Crystal, Space group, Case, Method, Remark, Result, experiment
FeGe2, Fmmm, +2% biaxial strain in the (001) plane, DFT-PBEsol, -, "density of states within about 0.4 eV of the Fermi level 0.446 states/eV per atom; largest spin moment on one atom 1.370 μB; energy relative to the unstrained cell 10.44 meV/atom; mean in-plane stress, positive in tension 5.933 GPa", "unstrained FeGe2 (I4/mcm): ordered moment = 1 μB (for Fe, 4.2 K, approximate)"
Ni1 Pd1, "R-3m, no. 166", -, EAM (force field), -, volume 13.2 Å³ per atom, -
Mg3Hg2ZnS6, P3m1, -, HSE06+D3(BJ), -, calculated smallest direct gap 1.971 eV, -
Ag1 Au1 S1, "Cmcm, no. 63", +1.5% (001) biaxial strain, DFT-PBEsol, -, lattice constant a 4.528 Å; lattice constant b 7.282 Å; lattice constant c 7.294 Å; density 9.304 g/cm³; mean distance to the nearest neighbour 2.396 Å; shortest distance from Ag to its first shell of neighbours 2.410 Å, unstrained Ag1 Au1 S1 (petrovskaite): density = 9.44 g/cm³ (X-ray density)
hafnium germanate (HfGeO4), "P4/nbm, no. 125", -, MACE-MPA-0 (machine-learned potential), -, volume 10.4 Å³ per atom, HfGeO4 (I41/a): volume = 10.34 Å³/atom (diffraction)
iridium oxide (IrO2), "P42/mnm, no. 136", -, DFT-PBE, -, density of states within about 0.2 eV of the Fermi level 0.476 states/eV per atom, -
Bi1 N1 O2 Sr1, "I4/mcm, no. 140", at a pressure of 7.5 GPa, DFT-r2SCAN, doubtful, density of states within about 0.2 eV of the Fermi level 0.261 states/eV per atom, -
Mg1 O2 Sn1, "Imma, no. 74", at a pressure of 8 GPa, PBE+D3(BJ), -, lattice constant a 5.420 Å; lattice constant b 5.493 Å; lattice constant c 7.567 Å; density 5.160 g/cm³; mean distance to the nearest neighbour 2.034 Å; shortest distance from Mg to its first shell of neighbours 1.986 Å, -